Calculated properties

linear response in PBEsol run on ZrNbC2 (P4/nmm) finished: electron-phonon coupling parameter λ_el-ph = 0.78
HSE run on LaMo3O6 (P-1) finished: calculated lowest direct bandgap = 1.71 eV, mass density = 6.80 g/cm³, ΔE vs. competing phases = 27 meV per atom
r²SCAN+U run on FeAl3O6 (#146), temperature: 300, grain: 20 finished: 4-phonon to total scattering rate ratio τ_4ph⁻¹/τ_tot⁻¹ for heat-carrying modes (phonon BTE, r2SCAN+U, 300 K) = 2.6 %, MFP above which phonons contribute half of κ_L at 300 K from the Boltzmann transport equation with r²SCAN+U = 68.6 nm
r²SCAN, from the Fermi surface run on PtZn4 (#63) finished: directionally averaged Drude plasma energy = 6.30 eV
r²SCAN run on Sm3Ni6Sb5 (P-6) finished: E_form = -0.67 eV/atom
Boltzmann equation in PET-MAD, on a structure that the potential relaxed and DFT didn't run on TlWO4 (#15), temperature: 300 finished: Tr(κ_L)/3 at 300 K (BTE, ML interatomic potential) = 2.00 W/mK, lattice thermal conductivity (LTC) along the highest-LTC direction, MLFF-based BTE, 300 K = 2.77 W/mK, Boltzmann-transport lattice thermal conductivity κ_l along the poorest-conducting direction at 300 K from a machine-learned force field = 1.45 W/mK, max-to-min anisotropy ratio of the phonon thermal conductivity at 300 K from BTE calculations with a machine-learned force field = 1.92, average isotopically pure lattice thermal conductivity at 300 K (BTE, machine-learning potential) = 2.01 W/mK, mean relative phonon linewidth at 300 K (BTE, machine-learning potential) = 2.44 %
r²SCAN run on MnCr2O6 (P42/mnm) finished: mass density = 5.03 g/cm³, ΔE vs. competing phases = 17 meV per atom, crystal binding energy relative to isolated atoms = 5.12 eV/atom, N(E_F) = 0.13 per eV per atom
Ziman's formula (on r²SCAN's electron-phonon coupling, with PBEsol's spin-orbit correction) run on LiAg6Au (#123), spin-orbit: if heavy finished: temperature coefficient of the phonon-limited resistivity at 300 K (r2SCAN, with any spin-orbit correction) = 0.353 % per K
HSE06+D3 run on SiS2F12 (#58) finished: calculated lowest direct bandgap = 7.57 eV, mass density = 2.58 g/cm³, ΔE vs. competing phases = 31 meV per atom
HSE run on hexagonal close-packed xenon finished: calculated lowest direct bandgap = 7.40 eV, calculated band gap with SOC = 6.93 eV; vs experiment: Xe (Fm-3m): band gap 9.3 eV (exciton series limit in absorption and reflection), band gap 9.28 eV (experimental value quoted from Haensel et al.)
r²SCAN+rVV10 run on yttrium orthoscandate (#148), (10-11) surface finished: E_surf = 1.67 J/m²
r²SCAN+rVV10 run on Ga2OCl4 (#2), (001) surface finished: E_surf = 0.19 J/m²
r²SCAN run on Sc7O8 (#225) finished: ρ(300 K) = 33.5 μΩ cm
r²SCAN+rVV10 run on HgPt2Te3 (#164) finished: net magnetic moment μ = 0.00 μB per atom
RPBE run on Hf4CN3 (R-3m), compare: mixture finished: RPBE equilibrium volume = 12.20 A^3/atom, energy of formation E_f at the RPBE level = -1.354 eV/atom
r²SCAN run on Hf4C3S (#194), (0001) surface finished: vacuum work function = 5.07 eV
r²SCAN+rVV10 run on Cs2AuIn3Te6 (#15) finished: net magnetic moment μ = 0.00 μB per atom
r²SCAN+U run on Ti2V4O9 (#165) finished: volume per atom = 10.3 A^3/atom
r²SCAN run on CaPtHf2O6 (#65) finished: mass density = 8.86 g/cm³, ΔE vs. competing phases = 62 meV per atom, crystal binding energy relative to isolated atoms = 6.77 eV/atom
r²SCAN run on ZnHfN2 (#33), (210) surface (remark: perhaps lowered by a distortion) finished: E_surf = 1.77 J/m²
r²SCAN+rVV10 run on CuAuHg (#216) finished: B_0 = 104 GPa
r²SCAN+rVV10 run on LiPtHg (F-43m) finished: mass density = 11.26 g/cm³, crystal binding energy relative to isolated atoms = 2.97 eV/atom, N(E_F) = 0.216 per eV per atom
r²SCAN run on Zr10Co5Ir4CuSn2Bi8 (#81) finished: mass density = 10.51 g/cm³, ΔE vs. competing phases = 9 meV per atom, crystal binding energy relative to isolated atoms = 5.16 eV/atom
r²SCAN+rVV10 run on Rb2(SeH)I (#160) finished: B_0 = 13 GPa